Computed values

| crystal | space group | system | theory | atomic volume [Å3/atom] | observed |
|---|---|---|---|---|---|
| samarium bismuth sulfide (SmBiS3) | Pnma, #62 | - | r²SCAN+rVV10 | 23.8 | - |
| BaPd2Zn2 | Fddd | - | r²SCAN | 22.4 | - |
| NaSr9Fe5Mo5O30 | I-4 | - | r²SCAN+U | 12.3 | - |
| Sc2Mn3Si | P63/mmc | no spin | r²SCAN | 13.9 | - |
| CsSb2O4(PO4) | C2/m, #12 | - | r²SCAN+rVV10 | 16.1 | volume 15.97 Å³/atom (diffraction) |
| α-Co2P2O7 | P21/c | - | HSE06 | 11.1 | Co2P2O7 (C2/m): volume 11.36 Å³/atom (298 K, diffraction) |
| cadmium niobium oxide (Cd2Nb2O7) | Fd-3m, #227 | - | r²SCAN+rVV10 | 12.6 | volume 12.67 Å³/atom (diffraction) |
| vanadium tungsten oxide (V5W3O20) | P1, #1 | - | r²SCAN+U | 12.7 | - |
| Ba2O(OH)2 | C2/m, #12 | - | r²SCAN | 15.3 | - |
| CuAl2AsSe2 | I-4m2, #119 | - | r²SCAN+rVV10 | 21.8 | - |
| Zr2TcCu | Fm-3m | - | r²SCAN | 17.6 | - |
| HfSiTe | P4/nmm, #129 | - | r²SCAN+rVV10 | 22.1 | volume 21.84 Å³/atom (diffraction) |